{"compound": "ZnSeS", "space_group": "P213", "method": "HSEsol", "mean atomic volume [Å^3/atom]": 18.6}
{"compound": "zinc vanadium oxide (ZnV2O4)", "space_group": "Fd-3m", "method": "r²SCAN", "mean atomic volume [Å^3/atom]": 10.4, "experiment": "volume 10.62 Å³/atom (diffraction)"}
{"compound": "BaPb2Cl6", "space_group": "P-6", "method": "G₀W₀@r²SCAN (with r²SCAN's spin-orbit coupling added)", "calculated spin-orbit-corrected G0W0 minimum direct gap [eV]": 4.95, "lowest direct bandgap relative to the fundamental bandgap (one-shot GW with spin-orbit interaction) [eV]": 0.02}
{"compound": "Zr3B4S", "space_group": "P-6m2", "method": "GGA-PBE", "D_calc [g/cm^3]": 6.02, "decomposition energy (negative if stable) [meV/atom]": 23, "cohesive energy [eV/atom]": 6.99, "total density of states (TDOS) at E_F [per eV per atom]": 0.12}
{"compound": "gold tantalum chloride (AuTaCl7)", "space_group": "C2", "method": "HSE", "calculated bandgap [eV]": 2.34}
{"compound": "ordered Cs0.5K0.5TaO3", "space_group": "P4/mmm", "method": "r²SCAN+rVV10", "D_calc [g/cm^3]": 7.94, "cohesive energy [eV/atom]": 6.39}
{"compound": "thallium chromium oxide (TlCrO2)", "space_group": "R-3m", "method": "GGA-PBEsol", "D_calc [g/cm^3]": 8.74, "total density of states (TDOS) at E_F [per eV per atom]": 0.57}
{"compound": "CdCs2IBr3", "space_group": "P21/m", "method": "HSE06 with spin-orbit coupling", "HSE06+SOC band gap indirectness (E_dir − E_g) [eV]": 0.00}
{"compound": "manganese tungsten oxide (MnWO4)", "space_group": "P2/c", "system": "double counting: following, kelvin: 600", "method": "PBEsol+DMFT at 600 K, paramagnetic", "DMFT band gap in the paramagnetic phase [eV]": 2.8, "maximum persistent local magnetic moment along one axis in the paramagnetic state (DMFT) [μ_B]": 4.8, "max. local √⟨m_z²⟩ (DMFT) [μ_B]": 4.83}
{"compound": "CsRb4F5", "space_group": "C2/m", "method": "r²SCAN+rVV10", "total magnetic moment per atom [μB/atom]": 0.00}
{"compound": "gadolinium yttrium sulfide (GdY3S3)", "space_group": "Pm-3m", "method": "r²SCAN", "mean atomic volume [Å^3/atom]": 23.8}
{"compound": "intermetallic BaSmIr", "space_group": "P-421m", "method": "r²SCAN", "remark": "4f moments left out", "total magnetic moment per atom [μB/atom]": 0.00}
{"compound": "FeOCl-type HfNBr", "method": "GGA-PBE", "total magnetic moment per atom [μB/atom]": 0.00}
{"compound": "Ca2OI2", "space_group": "R-3m", "method": "r²SCAN+rVV10", "formation energy [eV/atom]": -2.13}
{"compound": "lithium molybdenum technetium oxide (Li9MoTc7O32)", "space_group": "Amm2", "method": "r²SCAN", "total magnetic moment per atom [μB/atom]": 0.00}
{"compound": "lead platinum fluoride (PbPtF6)", "space_group": "R-3m", "method": "HSE", "calculated bandgap [eV]": 4.00}
{"compound": "CuGeO3", "space_group": "Cc", "method": "constrained RPA (on PBEsol's bands without spin)", "Hubbard parameter U of the frontier d bands in the constrained random-phase approximation [eV]": 2.1, "frontier d-band interaction-to-bandwidth ratio U/W (cRPA)": 1.25, "ion-to-ion electron-transfer cost over the orbitals' spread due to hopping": 1.30}
{"compound": "PF3NH3", "space_group": "Cm", "method": "r²SCAN+D4", "calculated minimum direct energy gap [eV]": 5.27}
{"compound": "VLi2SiO5", "space_group": "C2/m", "method": "r²SCAN+U", "mean atomic volume [Å^3/atom]": 10.6, "experiment": "VLi2SiO5 (P4/nmm): volume 9.98 Å³/atom (293 K, diffraction)"}
{"compound": "CaSiB3", "space_group": "P4/mbm", "method": "r²SCAN", "bulk modulus K [GPa]": 124}
{"compound": "lanthanum copper manganese oxide (La2CuMnO6)", "space_group": "P-1", "method": "r²SCAN+rVV10", "total magnetic moment per atom [μB/atom]": 0.00}
{"compound": "CuInSnSe4", "space_group": "I-4", "method": "HSEsol", "calculated minimum direct energy gap [eV]": 1.31, "D_calc [g/cm^3]": 5.65, "decomposition energy (negative if stable) [meV/atom]": 12, "experiment": "CuInSnSe4 (tetragonal): density 5.58 g/cm³ (calculated from X-ray cell)"}
{"compound": "platinum rhodium oxide (PtRh2O4)", "space_group": "Pmmn", "method": "r²SCAN", "maximum local moment m_max [μ_B]": 0.29, "spontaneous magnetization [T]": 0.00, "abs((N_↑ − N_↓)/(N_↑ + N_↓)) at E_F [%]": 0.0, "energy of the lowest non-ferromagnetic order relative to the ferromagnetic state [meV per magnetic atom]": -8}
{"compound": "titanium rhodium palladium silicide (Ti3RhPd2Si3)", "space_group": "Amm2", "method": "r²SCAN", "mean atomic volume [Å^3/atom]": 14.6}
{"compound": "magnesium nickel oxide (MgNiO2)", "space_group": "P4/mmm", "system": "transition: Néel", "method": "r²SCAN+U fit to orders, Monte Carlo", "T_N (fit to magnetic configurations) [K]": 348}
{"compound": "V2SeBr2", "space_group": "P-3m1", "method": "r²SCAN+rVV10", "maximum local moment m_max [μ_B]": 2.52, "spontaneous magnetization [T]": 0.00, "energy of the lowest non-ferromagnetic order relative to the ferromagnetic state [meV per magnetic atom]": -84.9}
{"compound": "otavite (CdCO3)", "method": "r²SCAN", "formation energy [eV/atom]": -1.51, "experiment": "formation enthalpy -750.6 kJ/mol (otavite, 298 K)"}
{"compound": "dolomite-type LuCrB2O6", "method": "GGA-PBE", "mean atomic volume [Å^3/atom]": 10.2}
{"compound": "potassium niobium fluoride (KNbF6)", "space_group": "R3m", "method": "GGA-PBE", "D_calc [g/cm^3]": 1.73, "cohesive energy [eV/atom]": 5.00}
{"compound": "ZrGe", "space_group": "Fm-3m", "method": "GGA-PBE", "D_calc [g/cm^3]": 6.62, "decomposition energy (negative if stable) [meV/atom]": 63, "cohesive energy [eV/atom]": 5.72, "total density of states (TDOS) at E_F [per eV per atom]": 0.23}
{"compound": "intermetallic Cs5AuSn4", "space_group": "I-4", "method": "GGA-PBE", "total magnetic moment per atom [μB/atom]": 0.00}
{"compound": "Cd4SbI5", "space_group": "Cm", "method": "r²SCAN", "mean atomic volume [Å^3/atom]": 42.5}